First-principles data

formula  symmetry  system  method  remark  computed direct band gap [eV]  experiment
tetragonal B5N4P  #119  -  r²SCAN  -  1.760  -
monoclinic ordered CdSnAs0.5Sb1.5  #5  -1.5% biaxial strain in the (100) plane  r2SCANh  -  0.222  -
monoclinic C4H10N2S4  #14  -  r2SCAN+D3(BJ)  -  0.856  -
monoclinic Ga2AlP3  #8  Cm order with 39% unlike pairs  PBE0@PBE  -  2.998  -
monoclinic Na2PtO3  #12  -  CAM-B3LYP  -  6.585  -
orthorhombic KLaHf2O6  #38  started as Amm2  r²SCAN  -  4.325  -
monoclinic ordered Na0.5Li0.5VSe1.5S0.5  #12  +3% biaxial strain in the (001) plane  r²SCAN  -  0.589  -
orthorhombic ordered In0.5Al0.5P0.5As0.5  #25  +3% uniaxial strain along [001]  GW (G0W0@LDA)  -  1.337  -
tetragonal Cd2OSe  #129  -  LAK  -  0.958  -
orthorhombic Cu2SiS2Se  #44  -  B1WC  doubtful  1.380  -
orthorhombic C2Cl4N3P  #63  at 0.5 GPa  evGW0@r2SCAN  -  6.581  -
tetragonal ordered Sc0.6Ga0.4N  #119  -1.2% biaxial strain in the (001) plane  HSE  -  3.108  -
rhombohedral ordered K0.5Na0.5SrCl3  #146  -  HSE  -  6.668  -
monoclinic AgAlSe2O8  #12  at 2 GPa  r²SCAN  -  2.222  -
C30H36Br2N2O4  P-1  at 0.5 GPa  HSE06+D3(BJ)  -  2.605  -
BaSrAg2Au2Sn2Se8  P2  +2% biaxial strain in the (001) plane  revM11  -  5.268  -
triclinic C14H14Cl2N2OZn  #2  -  HSE06+D3  -  2.851  -
InAl3PAs3  Pmm2  -  HSE  -  1.989  -
triclinic CH3N3O2Se  #2  at 8 GPa  DSH  -  6.655  -
rhombohedral ordered Sn0.5Ge0.5Bi2Se4  #160  -  AM05  -  0.674  -
triclinic C10H6Cl2N2S2  #2  at 1 GPa  GW (G0W0@r2SCAN)  -  4.258  -
orthorhombic SnSe  #62  +2.25% shear strain between [010] and [001]  r2SCANh  -  1.552  unstrained SnSe (orthorhombic layered, Pnma): smallest direct gap = 1.06 eV (single crystal, 300 K, spectroscopic ellipsometry)
trigonal GeC  #156  -  GW (G0W0@PBE)  -  4.128  -
rhombohedral Ag2SnCl6  #148  -1% biaxial strain in the (0001) plane  DD-PBE0  -  4.029  -